crystal	space group	system	method	remark	calculated smallest direct gap [eV]	experimental value
Ba2ZnBi2	Cmc21	-	HSE06 hybrid DFT	-	0.343	-
Tl5BiTe4 (0 1 0)	C2/m	9.0 Å slab	DFT-LDA	-	0.686	-
thortveitite-type dicalcium diarsenate (1 1 0)	C2/m	16.6 Å slab	HSE06 hybrid DFT	doubtful: the cells may differ in a second way, such as a distortion that only some of them made, so their differences needn't come from the stated change	5.656	-
Na5HCl4 (1 0 0)	I4/mmm	5.9 Å slab	HSE06 hybrid DFT	-	4.274	-
SrGaAlSe4 (1 0 0)	P4/nbm	3.8 Å slab	DFT-LDA	-	2.303	-
Ga2TeSe	Pnma	sheet, 2 layers	HISS+SOC	-	2.128	GaTe0.5Se0.5 (alloy, monoclinic, C2/m): band gap = 1.8 eV (nanostructure, photoluminescence)
ordered InP0.5As0.25Sb0.25 (11-20)	P3m1	8.6 Å slab	HSE06 hybrid DFT	-	1.690	-
Mg2Cd3Te5	Imm2	(100) surface, 6.9 Å film	HISS	-	2.971	Cd0.6Mg0.4Te (alloy, F-43m): band gap = 2.35 eV (film, 5 K)
potassium metathioborate (KBS2)	R-3c	(10-11) surface, 10.7 Å slab	DFT (PBEsol)	-	2.366	-
wolframite-type gallium orthoniobate (0 0 1)	-	9.9 Å slab	HSE06 hybrid DFT	-	4.237	-
NiAlNO (1 0 1)	P4/nmm	6.3 Å slab	HSE06 hybrid DFT	doubtful	1.374	-
BaHOBr (0 1 0)	Pnma	8.6 Å slab	PBEsol+D3	-	4.195	-